We ran PET-MAD-S 1.6 (machine-learned potential) on MgZnSe2 in R-3m (remark: without LO-TO splitting) and found that its top zone-centre optical mode is 275 cm⁻¹.
When a 2D form of copper dichloride (under an in-plane biaxial strain of +1%) is calculated with r²SCAN (remark: doubtful), the work function is 6.8 eV.
We ran PBE+U on GdNi9Zn2 in R-3m and found that its highest spin moment of any atom is 6.920 μB.
We ran GGA-PBEsol on NaNiO2 in P63/mmc and found that its average DOS within approximately ±0.2 eV of the Fermi level is 0.591 states/eV per atom, its spin polarization near EF is 75.87 % and its highest spin moment of any atom is 0.670 μB. In the lab, NaNiO2 (monoclinic Jahn-Teller distorted layered structure, C2/m) shows an ordered moment of 1 μB (powder, for Ni, neutron diffraction).
We ran LDA on β-quartz silicon(IV) oxide and found that its formation energy is -3.0 eV atom⁻¹. Measurements on SiO2 (low-temperature quartz, P3121) find a formation enthalpy of -911.5 kJ/mol (298 K).
When LaN3O6 in R3m (-1.2% biaxial strain in the (0001) plane) is calculated with MACE-MPA-0 (machine-learned potential) (remark: doubtful: it relaxed to a cell whose proportions differ from the given one's by over 8%), the cell volume per atom is 14 Å³ per atom.
When InB3N2P2 in P3m1 is calculated with PBE+D3(BJ), the average DOS within approximately ±0.2 eV of the Fermi level is 0.213 states/eV per atom.
When SnGe3Si2N8 in Pm is calculated with GGA-PBE, the lattice parameter a is 8.021 Å, the b-axis lattice constant is 3.101 Å, the cell length c is 8.135 Å, the D_calc is 4.755 g/cm3, the mean nearest-neighbor separation is 1.813 Å and the conventional unit-cell parameter β is 119.4 °.
We ran PBEsol+D3 on anhydrous calcium sulfate in F-43m and found that its average electron effective mass is 0.70 m_e.
We ran GGA-PBE on a 2D form of Hf2TiSe6 (+1% in-plane uniaxial strain perpendicular to the shortest lattice vector) (remark: doubtful: the gap is so narrow that the bands may be crossed or inverted) and found that its calculated smallest direct gap is 0.549 eV.
When ScCu2InO4 in P-3m1 is calculated with GGA-PBEsol, the hole eff. mass (directional harmonic avg.) is 2.872 m_e.
When CoAg2Al in P3m1 (NSP calculation) is calculated with r²SCAN, the average DOS within approximately ±0.4 eV of the Fermi level is 0.683 states/eV per atom.
We ran GLLB-SC on Li2TaNbO6 in R3 (-2% uniaxial deformation along [0001]) and found that its calculated smallest direct gap is 6.144 eV.
We ran GGA-PBEsol on Co4FePt3 in I4/mmm ((001) biaxial strain, ε = +1%) and found that its lattice strain perpendicular to the (001) planes is -1.207 %.
We ran PET-OMAD-S (machine-learned potential) on TaNb2N3 in Pmn21 ((001) biaxial strain, ε = +0.8%) and found that its E(ε) − E(0) is 2.781 meV/atom and its average of the two in-plane principal stresses (tension taken as positive) is 5.172 GPa.
When fcc palladium is calculated with GGA-PBEsol, the cell volume per atom is 15 Å³ per atom. Experimentally, Pd (Fm-3m) has a volume of 14.71 Å³/atom (diffraction).
We ran r2SCAN+D3(BJ) on W2Mo2SSe7 in Pm ((001) biaxial strain, ε = +4.5%) and found that its hole eff. mass (directional harmonic avg.) is 0.682 m_e, its E(ε) − E(0) is 55.93 meV/atom and its average of the two in-plane principal stresses (tension taken as positive) is 9.329 GPa.
We ran GGA-PBE on TlInSSe in P4/mmm (0.5 GPa) and found that its lattice parameter a is 4.153 Å, its cell length c is 5.823 Å, its D_calc is 7.114 g/cm3, its mean nearest-neighbor separation is 2.911 Å, its minimum first-shell coordination distance d_min of Tl is 2.911 Å and its longest center-to-vertex distance in the Tl coordination polyhedron is 2.937 Å.
When Co7Si4 in P-6m2 is calculated with rSCAN, the magnetization M is 0.5 μB per atom.
When BaTiTe3 in P63/mmc is calculated with GGA-PBEsol, the calculated energy band gap is 0.0 eV.
When NiNaF3 in Pm-3m (cell parameters taken from NiHgF3) is calculated with GGA-PBEsol (remark: doubtful), the bulk modulus B is 62 GPa.
When MgSnO2 in P4mm is calculated with PBEsol+D3, the calculated smallest direct gap is 1.622 eV.
When NaNbSe2 in P63/mmc ((0001) biaxial strain, ε = -1.2%) is calculated with MACE-MPA-0 (machine-learned potential), the cell volume per atom is 20 Å³ per atom. As measured, unstrained NaNbSe2 (P63/mmc) has a volume of 20.10 Å³/atom (diffraction).
We ran RPBE on a 2D form of HfZrSe3Te (under an in-plane biaxial strain of +0.5%) (remark: doubtful) and found that its average DOS within approximately ±0.2 eV of the Fermi level is 0.114 states/eV per atom.